Calculated properties

PET-OMat-S (machine-learned potential) predicts that monoclinic NaBSe2 [Cm] (at 5 GPa) has a volume of 19.9 Å³ per atom. DFT-r2SCAN predicts that rhombohedral CdHgZn3S5 [R3m] (-0.8% biaxial strain in the (0001) plane) has a hole mass (harmonic mean over directions) of 0.442 m_e, an energy relative to the unstrained cell of 1.169 meV/atom and a mean in-plane stress, positive in tension of -0.965 GPa. DFT-PBEsol gives rock-salt NaBr (-2.4% biaxial strain in the (001) plane) a volume of 25.1 Å³ per atom. When unstrained NaBr (Fm-3m) is measured, the volume is 26.64 Å³/atom (diffraction). DFT-PBEsol gives monoclinic Ge6SSe3Te2 [C2/m] (remark: without LO-TO splitting) a highest zone-center phonon frequency of 184 cm⁻¹. Buckingham (force field) predicts that alpha-PbO2-type TiO2 (+1% uniaxial strain along [001]) has an energy relative to the unstrained cell of 0.850 meV/atom and a uniaxial stress, positive in tension of 2.722 GPa. PET-OMat-S (machine-learned potential) predicts that Ta2W3MoC6 [Cm] has a lowest optical phonon at the zone centre (negative if imaginary) of 129.4 cm⁻¹. DFT-PBEsol predicts that orthorhombic Nb2TiHfO8 [Pmmm] has a formation energy of -2.98 eV per atom. PET-OMAD-S (machine-learned potential) gives YScInN3 [P3m1] (remark: without LO-TO splitting) a highest zone-center phonon frequency of 599 cm⁻¹. HSE06@PBE predicts that monoclinic InGaAl2N4 [Cm] (-2% biaxial strain in the (001) plane) has a computed smallest direct gap of 2.970 eV. DFT-PBEsol gives BaZnF2Cl2 [R-3m] a volume of 23.0 Å³ per atom. DFT-PBEsol predicts that tetragonal Ba2VNbO6 [P4/mmm] (+1.5% uniaxial strain along [001], other dimensions held) has a spin polarisation near the Fermi level of 40.46 %, an energy relative to the unstrained cell of 2.187 meV/atom and a uniaxial stress, positive in tension of 4.018 GPa. rev-vdW-DF2 gives monoclinic ordered Sc2Se0.5Te2.5 [Cm] a volume of 28.2 Å³ per atom. PET-OMAD-S (machine-learned potential) gives monoclinic PdPtGe [Pm] (remark: without LO-TO splitting) a highest zone-center phonon frequency of 249 cm⁻¹. GW (G0W0 from PBE) predicts that zinc-blende ScN has a computed band gap of 3.45 eV. As measured, ScN (Fm-3m) has a band gap of 0.9 eV. DFT-PBEsol predicts that hexagonal ordered W0.5Mo0.5Co3 [P-6m2] (-0.5% biaxial strain in the (0001) plane) has a density of states within about 0.2 eV of the Fermi level of 0.794 states/eV per atom, a spin polarisation near the Fermi level of -1.88 %, a largest spin moment on one atom of 0.315 μB, an energy relative to the unstrained cell of 1.247 meV/atom and a mean in-plane stress, positive in tension of -3.178 GPa. DFT-PBEsol predicts that BaSrTi2O6 [Amm2] (-0.5% biaxial strain in the (010) plane) has a longest distance from Ti to its first shell of neighbours of 2.069 Å and a strain normal to the (010) plane of 0.256 %. DFT-PBEsol predicts that Fe9CoPd2 [P4/mmm] has a density of states within about 0.4 eV of the Fermi level of 0.847 states/eV per atom, a spin polarisation near the Fermi level of -43.20 % and a largest spin moment on one atom of 2.810 μB. DFT-PBEsol predicts that trigonal ordered Cd0.5Zn0.5S [P3m1] (-1% uniaxial strain along [0001]) has a hole mass (harmonic mean over directions) of 0.424 m_e, an energy relative to the unstrained cell of 0.719 meV/atom and a uniaxial stress, positive in tension of -0.973 GPa. DFT-PBE gives a two-dimensional (2D) nanosheet of InSbSeTe2 (on the lattice of BiSbSeTe2) (remark: doubtful) an electron affinity of 4.48 eV. MACE-MPA-0 (machine-learned potential) predicts that Rh2O3(II)-type Ga2O3 has a shear modulus (Hill average) of 92.98 GPa and a Young's modulus (Hill average) of 241.7 GPa. When Ga2O3 (C2/m) is measured, the shear modulus is 79.9 GPa (single crystal, resonant ultrasound spectroscopy). When Ga2O3 (β, C2/m) is measured, the Young's modulus is 228 GPa (single crystal). DFT-PBEsol predicts that tetragonal CaMnPb [P4/nmm] (remark: not the ground state) has a density of 6.733 g/cm³, a mean distance to the nearest neighbour of 2.951 Å, a lattice constant a of 4.495 Å, a lattice constant c of 7.378 Å and a mean distance from the Pb site to its 4 nearest neighbours of 2.797 Å. optB88-vdW gives tetragonal PtPdSi [I-4m2] (on the lattice of PtNiSi) a density of states within about 0.2 eV of the Fermi level of 0.388 states/eV per atom and a mean Fermi velocity of 7.228 10⁵ m/s. DFT-PBE predicts that rhombohedral Pb3Mg2S3Se2 [R3m] has a formation energy of -0.82 eV per atom. PBEsol+D3(BJ) predicts that orthorhombic BaS2 [Cmmm] (remark: doubtful: it includes the strain energy of another functional's geometry) has an energy relative to the I4/mmm structure of 2.17 meV/atom.